DFT results

| Formula | Space group | Theory | Remark | Computed electronic band gap [eV] | expt. |
|---|---|---|---|---|---|
| Pr2Nd3Se6 | C2/m | rev-vdW-DF2 | 4f levels left out | 0.00 | - |
| TeOF2 | P21 | r2SCAN+rVV10 | - | 4.77 | - |
| strontium orthostannate (Sr2SnO4) | P42/ncm | HSE06 | - | 4.64 | Sr2SnO4 (Cmce): optical gap 4.6 eV (roughly, at an unstated temperature, by optical absorption) |
| B3 beryllium telluride | - | evGW0 | - | 3.34 | band gap 2.8 eV |
| Nb4GaC2 | P63/mmc | r2SCAN | - | 0.00 | - |
| YSc3S6 | P21/m | HSE06 | - | 1.53 | - |
| Cd3ZnS4 | I-42m | HSE06 | - | 2.36 | - |
| sodium disilicate (Na2Si2O5) | Ccc2 | HSE06 | - | 6.18 | - |
| rubidium metaphosphate (RbPO3) | Pnma | HSE06+D3 | - | 6.85 | - |
| CuP2Se | Pbca | HSE06 | - | 1.52 | - |
| SbTeS3 | P21/m | r2SCAN+rVV10 | - | 0.00 | - |
| rubidium selenate (Rb2SeO4) | Pnma | r2SCAN | - | 4.76 | - |
| NaMgPS4 | I-4 | HSEsol | - | 4.07 | - |
| In2Ga4O9 | C2/m | HSE06 | - | 3.60 | - |
| La3Te4 | I-43d | r2SCAN | - | 0.00 | - |
| CuSiON | Cmce | HSE06 | - | 2.52 | - |
| magnesium metastannate (MgSnO3) | R3c | DD-RSH-CAM with spin-orbit coupling | - | 5.56 | MgSnO3 (phase not stated): optical gap 3.38 eV (film, direct allowed, spray-deposited from 1:1 Mg:Sn solution, annealed at 500 C, Tauc plot) |
| tetragonal bismuth oxybromide | P4/nmm | G0W0 with spin-orbit coupling | - | 3.18 | band gap 2.75 eV (indirect) |
| MgBeSe2 | I-42d | HSE06 | - | 3.66 | - |
| Zr3Al2N | P4132 | r2SCAN | - | 0.00 | - |
| calcite-type AlBO3 | R-3c | r2SCAN0 | - | 9.41 | - |
| LaMg3Si8 | P-4m2 | r2SCAN | - | 0.00 | - |
| Sr7TiN6 | Pbcn | HSE06 | - | 2.41 | - |
| Ti3SnO8 | P2 | r2SCAN | - | 2.85 | - |
| Zr6AlC4 | Cmcm | r2SCAN | - | 0.00 | - |
| Ge2TeSe | P21/m | HSE06 with spin-orbit coupling | - | 0.85 | - |
| CaPdP2O7 | Imma | r2SCAN | - | 0.76 | - |
| NaBiTe2 | Fd-3m | HSE06 | - | 1.77 | - |
| Li2MoO4 | R-3 | HSE06 | - | 5.95 | - |
| CdAuO2 | P-1 | HSEsol | - | 2.20 | - |
| CaBi4S7 | C2/m | HSE06 | - | 1.61 | - |
| silver tetrachloroaluminate (AgAlCl4) | I-4 | HSE06 | - | 5.17 | - |